Calculated properties

| formula | symmetry | method | remark | formation enthalpy [eV per atom] | experiment |
|---|---|---|---|---|---|
| rhombohedral ordered CdS0.75Te0.25 | No. 166 | r²SCAN | - | -0.62 | - |
| alpha-GaAsO4 | - | PBE+D3(BJ) | doubtful: it includes the strain energy of another functional's geometry | -1.36 | formation enthalpy -240.6 kcal/mol (298 K) |
| monoclinic K2SnGeCl6 | No. 6 | AM05 | - | -1.52 | - |
| MgHg3Se4 | Pm | r²SCAN | - | -0.53 | - |
| Na2SnPbI6 | P4/m | PBE | - | -0.87 | - |
| rhombohedral HfV2Nb2N5 | No. 160 | PBEsol | - | -1.32 | - |
| Sn7GeO8 | Cm | rSCAN | doubtful: it includes the strain energy of another functional's geometry | -1.25 | - |
| VSnSe4 | P-3m1 | PET-OMat-S (machine-learned potential) | doubtful: it includes the strain energy of another functional's geometry | -0.41 | - |
| rhombohedral CuAuO2 | No. 166 | PBEsol | - | -0.03 | - |
| tetragonal Pt2Fe3 | No. 139 | PBE | - | -0.12 | - |
| orthorhombic NiAg2 | No. 71 | LDA | - | 0.20 | - |
| trigonal ZnNiSb2 | No. 164 | PET-OMat-S (machine-learned potential) | - | -0.13 | - |
| monoclinic Zr2NbSnTe8 | No. 10 | PBE | - | -0.54 | - |
| triclinic Si2Bi3PO14 | No. 1 | PBE | doubtful: it includes the strain energy of another functional's geometry | -1.37 | - |
| orthorhombic GdRhAl | No. 62 | PBE+U | - | -0.85 | - |
| trigonal Cd8S4Se3Te | No. 156 | PBE | - | -0.59 | - |
| MgPb4SSe4 | I4mm | PBE | - | -0.66 | - |
| tetragonal MnFePtNi5 | No. 123 | WC | doubtful: it includes the strain energy of another functional's geometry | -0.13 | - |
| D03 Mn3Ge | - | PET-OMat-S (machine-learned potential) | - | -0.16 | - |
| Al2AsPO8 | I-4 | r2SCAN+rVV10 | doubtful: it includes the strain energy of another functional's geometry | -2.56 | - |
| 1T-TiSe2 | No. 164 | PBE | doubtful: it includes the strain energy of another functional's geometry | -1.11 | - |
| tetragonal ordered AlAs0.5Sb0.5 | No. 115 | PBE | - | -0.30 | - |
| rhombohedral Mg3WO6 | No. 148 | rSCAN | doubtful: it includes the strain energy of another functional's geometry | -2.76 | - |
| rhombohedral Mg2GeSiO6 | No. 146 | r²SCAN | - | -2.64 | - |
| orthorhombic Cs2OsCl3Br3 | No. 42 | r²SCAN | doubtful: it includes the strain energy of another functional's geometry | -1.36 | - |
| orthorhombic TaWSn2S8 | No. 25 | LDA | doubtful: it includes the strain energy of another functional's geometry | -0.53 | - |
| cubic FeIrNi2 | No. 225 | r²SCAN | doubtful: it includes the strain energy of another functional's geometry | 0.42 | - |
| SnS | F-43m | r2SCAN+rVV10 | - | -0.12 | SnS (Pnma): formation enthalpy -110 kJ/mol (298 K, thermochemical tables) |
| hexagonal AlNbC2 | No. 174 | r²SCAN | - | 0.36 | - |
| tetragonal ScCoGa5 | No. 123 | r²SCAN | doubtful: it includes the strain energy of another functional's geometry | -0.45 | - |
| TaAs | I41md | PW91 | doubtful: it includes the strain energy of another functional's geometry | -0.54 | - |
| orthorhombic Ba2TiPbO6 | No. 38 | PBEsol | doubtful: it includes the strain energy of another functional's geometry | -2.51 | - |